* BaMn2Sb2 (space group I4/mmm): r²SCAN+rVV10 maximum atom-resolved spin moment 4.153 Bohr magnetons [experiment: ordered moment 3.83 μB (tetragonal ThCr2Si2-type, single crystal, for Mn, 6 K, single-crystal neutron diffraction)]
* NiFeSb (space group R3m): AM05+U maximum atom-resolved spin moment 3.464 Bohr magnetons